compound; space group; system; theory; remark; result; measured
GaB4P5; R3m, #160; Al_Ga, 1 in 4; r2SCAN meta-GGA; -; "lattice constant a 3.319 Å; lattice constant c 41.51 Å; mean distance from the doped site to its 4 nearest neighbours 2.238 Å; change in volume per atom 0.059 %"; -
barium oxide; -; (10-10)-oriented slab, about 8 Å thick, with Pb for the outermost Ba; GGA-PBEsol; -; theoretical band gap 1.48 eV; -
Ta3Nb5C4N4; Cm, #8; P_N (site 4 of 4), 1 in 12; GGA-PBEsol; -; density of states within about 0.4 eV of the Fermi level 0.393 states/eV per atom; -
Pt-Cu compound Pt2Cu; -; (001)-oriented slab, about 11 Å thick, with Pd for the outermost Pt; HSE06 hybrid DFT; -; work function 5.11 eV; -
Ni-Al compound Ni3Al2; Fdd2, #43; (100) surface plane, 8.4 Å film; r2SCAN meta-GGA; -; "mean distance to the nearest neighbour 2.378 Å; distance between the film's outermost nuclei 6.703 Å; shortest distance between two atoms 2.330 Å"; -
lead tin sulfide Pb5SnS6; P2/m, #10; -; LAK; doubtful: it includes the strain energy of another functional's geometry; formation energy -0.71 eV per atom; -
half-Heusler TiNiSb; -; Co_Ni, 1 in 8; HSE06 hybrid DFT; doubtful: it includes the strain energy of another functional's geometry; substitution energy 0.00 eV; -
Pd-In compound Pd2In; C2/m, #12; (110) surface plane, 7.4 Å film; BLYP; -; density of states within about 0.2 eV of the Fermi level 0.480 states/eV per atom; -
Cd8Zn2S2Te5Se3; C2, #5; -; PET-MAD-S 1.6 (machine-learned potential); -; formation energy -0.67 eV per atom; -
Ga2AlN2As; Pm; neutral N vacancy (site 2 of 4), 24-atom cell, from the pure elements; GGA-PBEsol; -; formation energy 2.02 eV; -
CsTiSeS2(100) surface; P-1, #2; 10.8 Å film; HSE06 hybrid DFT; -; theoretical band gap 1.95 eV; -
ilmenite-type calcium stannate(10-11) surface; -; 13.6 Å film; r2SCAN meta-GGA; -; surface energy 1.46 J/m²; -
Au-Sn-Bi compound Au3SnBi3; -; (10-11)-oriented slab, about 14 Å thick (on the ordered crystal's own axes), with Pb for the outermost Bi; HSE06 hybrid DFT; -; density of states within about 0.2 eV of the Fermi level 0.341 states/eV per atom; -
Ba-Co-Ga compound BaCoGa6; P4/mmm, #123; Zn_Ga (next to 5 Ga), 4.17% Zn; SOGGA; -; density of states within about 0.4 eV of the Fermi level 0.536 states/eV per atom; -
Cd3Zn2SeTe4(100) surface; I-4m2, #119; 8.8 Å film; r2SCAN meta-GGA; -; surface energy 0.26 J/m²; -
zirconium tantalum nitride Zr3TaN2; Cmcm, #63; -; r²SCAN+D3(BJ)-ATM; -; density of states within about 0.4 eV of the Fermi level 0.404 states/eV per atom; -
TaSiGe2; P-4m2, #115; -; GGA-PBEsol; -; volume 23.1 Å³ per atom; -
AgF2; Immm; -; r²SCAN+D3(BJ); -; volume 13.7 Å³ per atom; AgF2 (Pbca): volume = 13.80 Å³/atom (diffraction)
Cr3Ir; Pm-3n; In substituting for Ir, 1 in 8; r2SCAN meta-GGA; -; substitution energy 1.89 eV; -
Cu2HfS2Se; C2/m; -; HSE12; -; theoretical band gap 1.96 eV; -
nickel monosilicide; -; (001)-oriented slab, about 8 Å thick, with Pt for the outermost Ni; MGGAC; -; work function 4.96 eV; -
HfZr2S3Se3; -; Cl substituting for S in a sheet, 1 in 12; r2SCAN meta-GGA; -; "lattice constant a 6.460 Å; height between the outermost atoms 3.091 Å; mean distance from the doped site to its 3 nearest neighbours 2.733 Å; change in area per atom -0.407 %"; -
CdZn4S2Se3(11-20) surface; R3m, #160; 7.9 Å film; optB86b-vdW; -; electron affinity 4.14 eV; -
V2Se3SN6Cl4; P1; -; r²SCAN+D3(BJ); doubtful; mean electron effective mass 3.14 electron masses; -